Simulation summary

Task: estimate the PET-OMAD-S (machine-learned potential) result for ordered W0.75Mo0.25O3 (space group Pmm2) (remark: without LO-TO splitting).
Answer: highest Γ-point phonon frequency 1012 cm⁻¹

Q: What does DFT-LDA give for Hf2WMoSi8 (space group Cmm2)?
A: The atomic volume is 14.3 Å³ per atom.

Task: estimate the DFT (r2SCAN) result for VCuI2F (space group P2/m).
Answer: formation energy -1.07 eV atom⁻¹

Q: What does DFT (PBE) give for perovskite LaYO3 (optimized starting from the Pna2_1 phase)?
A: The atomic volume is 15.5 Å³ per atom.

Experiment gives InSb (zinc blende, F-43m) a highest zone-centre phonon of 180 cm⁻¹ (Raman spectroscopy).
Q: What does PET-OMAD-S (machine-learned potential) give for B1 InSb (remark: without LO-TO splitting)?
A: The highest Γ-point phonon frequency is 105 cm⁻¹.

Q: What does PBE+D3(BJ) give for VPtSe4 (space group P2/m) (at p = 1 GPa)?
A: The unit cell dimension a is 5.294 Å, the cell length b is 3.558 Å, the c lattice constant is 6.271 Å, the volumetric mass density is 7.900 g cm⁻³, the average distance from each atom to its closest neighbor is 2.500 Å and the mean distance d_avg of the 6 nearest atoms from the V site is 2.503 Å.

Q: What does DFT (PBE) give for TaSbO5 (space group Pm) (remark: without LO-TO splitting)?
A: The highest Γ-point phonon frequency is 859 cm⁻¹.

Q: What does PET-MAD-S 1.6 (machine-learned potential) give for Ge3Si5 (space group P3m1) (-1.5% biaxial strain in the (0001) plane)?
A: The frequency of the lowest Γ-point optical mode (negative values denote imaginary frequencies) is 68.32 cm⁻¹.

In experiments on unstrained SiC (α, P63mc), the electron mass is 0.62 m_e (weighted average over directions).
Q: What does DFT (PBEsol) give for 14H-SiC (space group P3m1) (biaxial ε∥ = +1.6%, (0001) plane)?
A: The me* is 0.44 m_e.

Q: What does DFT (PBE) give for CdSeO4 (space group Cmcm) (+1.5% uniaxial deformation along [100])?
A: The calculated band gap is 1.77 eV.

In the lab, Si3N4 (P63/m) shows a volume of 10.39 Å³/atom (150 K, diffraction).
Task: estimate the GFN1-xTB (tight binding) result for beta-Si3N4 (space group P6_3/m).
Answer: atomic volume 11.3 Å³ per atom

When MnS2 (Pa-3) is measured, the formation enthalpy is -223.9 kJ/mol (298 K).
Task: estimate the DFT (PBEsol) result for MnS2 (space group Fd-3m) (FM).
Answer: formation energy -0.59 eV atom⁻¹

Task: estimate the AM05 result for BaPbPBr (space group Pmm2).
Answer: formation energy -0.78 eV atom⁻¹

Task: estimate the DFT (PBEsol) result for Pb2Zn5S6Se (space group R3m) (remark: doubtful: it includes the strain energy of another functional's geometry).
Answer: formation energy -0.60 eV atom⁻¹

Q: What does PET-OMat-S (machine-learned potential) give for ordered VW0.5Mo0.5 (space group Fm-3m)?
A: The polycrystalline longitudinal elastic wave velocity vl is 5.219 km/s, the speed of sound (shear waves, polycrystal) is 2.171 km/s and the elastic-constant Debye temperature TD is 299.3 K.

Task: estimate the SevenNet-l3i5 (machine-learned potential) result for Ti2TaNbAl12 (space group Pmmm).
Answer: formation energy -0.41 eV atom⁻¹